Crystal  Space group  Case  Method  Remark  Result  experiment
W$_4$Mo  C2/m, #12  -  r2SCAN  -  ρ(300 K) 5.4 μΩ-cm  -
Si$_5$GeP$_8$  Cc, #9  -  r2SCAN  -  calculated electronic band gap 0.79 eV  -
Y$_3$ZrTi$_2$N$_6$  C2/m, #12  -  r2SCAN  -  mean separation ⟨d⟩ between titanium and its 6 closest neighbors 2.208 Å; mean separation ⟨d⟩ between zirconium and its 6 closest neighbors 2.255 Å  -
LaIBr$_2$  Cmc2$_1$, #36  -1% uniaxial strain along [100]  r2SCAN+D3(BJ)  -  a 4.251 Å; unit-cell edge length b 13.51 Å; length of lattice vector c 9.628 Å; density ρ 5.114 g/cm^3; mean NN distance 3.070 Å; minimum first-shell distance around I 3.286 Å  -
Tl$_2$H$_2$I$_3$Br  Fmm2, #42  -0.5% biaxial strain in the (001) plane  HISS  without LO-TO splitting  highest phonon wavenumber at q = 0 (without LO–TO splitting) 1818 1/cm  -
GeHfO$_4$  Cmmm, #65  -  PBEsol  -  ε$_s$ 20.4  -
NbRhCo$_4$  F$\bar{4}$3m, #216  -  r2SCAN  -  atomic volume 12.4 Å3/atom  -
Ca$_2$Cu$_3$Sn  R$\bar{3}$m, #166  -  PBEsol  -  formation enthalpy -0.23 eV per atom  -
La$_2$AlNiO$_6$  C2/m, #12  -  LDA  doubtful: it includes the strain energy of another functional's geometry  excess enthalpy over a mechanical mixture of Imma LaNiO$_3$ and Imma LaAlO$_3$ 69.87 meV/atom  -
Hg$_5$SSe$_2$Te$_2$  R3m, #160  -  r2SCAN  -  atomic volume 31.1 Å3/atom  -
Sb$_3$GaP$_4$  P3m1, #156  on the lattice of In3GaP4  r2SCAN  -  electronic DOS in a window of about ±0.2 eV centered on the Fermi energy 0.361 states/eV per atom  -
Y2O2Se  P-3m1  -  r2SCAN  -  atomic volume 17.3 Å3/atom  -
A15 Nb$_3$Rh  -  +1% uniaxial strain along [110], other dimensions held  optPBE-vdW  -  calculated electronic band gap 0.00 eV  unstrained Nb3Rh (Pm-3n): band gap = 0 eV (a metal, no gap)
Mg$_2$Cd$_2$HgSeTe$_4$  Cm, #8  -  B3PW91  doubtful: it includes the strain energy of another functional's geometry  excess enthalpy over a mechanical mixture of Imm2 Cd$_4$HgSeTe$_4$ and Imm2 Mg$_4$HgSeTe$_4$ 0.967 meV/atom  -
Rb$_4$H$_2$ClBr  P2/m, #10  at 6 GPa  MN15  -  calculated electronic band gap 5.67 eV  -
PdPtSe$_2$  Pmmm, #47  -  PBEsol  -  min. optical phonon freq. at Γ (imag. as negative) 90.10 1/cm  -
chalcopyrite silver indium ditelluride  -  -0.8% biaxial strain in the (100) plane  MACE-MPA-0 (machine-learned potential)  -  min. optical phonon freq. at Γ (imag. as negative) 28.07 1/cm  -
NaBa$_2$AgBr$_6$  R3, #146  at 0.5 GPa  r2SCAN  -  ε$_s$ 7.1  -
ScZn$_2$Sb  I4/mmm, #139  -  r2SCAN+SOC  -  electronic DOS in a window of about ±0.2 eV centered on the Fermi energy 0.545 states/eV per atom; Fermi-surface average of v$_F$ 6.178 10⁵ m/s  -
CdAl$_3$N  Pm$\bar{3}$m, #221  on the lattice of CdSc3N  PBEsol  -  mean NN distance 2.391 Å; average Al-site bond length (2 nearest neighbors) 2.208 Å  -
HfZr$_3$Zn$_2$In$_2$  I4mm, #107  -  r2SCAN  -  density ρ 8.451 g/cm^3; mean NN distance 2.933 Å; a 4.346 Å; length of lattice vector c 16.91 Å; mean separation ⟨d⟩ between zirconium and its 12 closest neighbors 3.049 Å; mean separation ⟨d⟩ between hafnium and its 12 closest neighbors 3.043 Å  -
Ga$_2$S$_2$Te  R3m, #160  on the lattice of Sb2S2Te  rev-vdW-DF2  -  electronic DOS in a window of about ±0.2 eV centered on the Fermi energy 0.413 states/eV per atom  -
ScCu2GaO4  P-3m1  -  r2SCAN+D3(BJ)-ATM  -  calculated electronic band gap 1.43 eV  -
Hf4CN3  P4/mmm  -  r2SCAN  -  atomic volume 11.8 Å3/atom  -
Ni$_8$SnGe  C2/m, #12  on the lattice of Pd8SnGe  r2SCAN  -  mean NN distance 2.515 Å; average Ni-site bond length (11 nearest neighbors) 2.768 Å  -
RbSnInBr$_4$Cl$_2$  C2, #5  -0.8% biaxial strain in the (001) plane  r2SCANh  -  calculated minimum vertical band gap 3.376 eV  -
Au$_2$HgGeTe$_4$  I$\bar{4}$2m, #121  +1% uniaxial strain along [100], other dimensions held  HSE06  -  total energy per atom referenced to zero strain 0.637 meV/atom; applied uniaxial stress (σ > 0 for tension) 0.648 GPa  -
ZrSi2Ge3  P3m1  -  MS-B86bl  doubtful: the cell isn't fully relaxed  electronic DOS in a window of about ±0.4 eV centered on the Fermi energy 0.342 states/eV per atom  -
Hg$_3$CdS$_2$Se$_2$  Cmm2, #35  on the lattice of Hg3ZnS2Se2  LDA  without LO-TO splitting  highest phonon wavenumber at q = 0 (without LO–TO splitting) 301 1/cm  -
Nb$_5$Cr  Cmmm, #65  -  SevenNet-l3i5 (machine-learned potential)  -  B$_0$ 171 GPa  -
LuIr  P63/mmc  +1.2% uniaxial strain along [0001]  HSE12s  -  electronic DOS in a window of about ±0.2 eV centered on the Fermi energy 0.406 states/eV per atom; Fermi-surface average of v$_F$ 4.279 10⁵ m/s; total energy per atom referenced to zero strain 0.491 meV/atom; applied uniaxial stress (σ > 0 for tension) 0.836 GPa  -
In4Al2AsPSb4  C2  -  LAK  doubtful: it includes the strain energy of another functional's geometry  excess enthalpy over a mechanical mixture of Imm2 In$_2$AlPSb$_2$ and Imm2 In$_2$AlAsSb$_2$ -0.709 meV/atom  -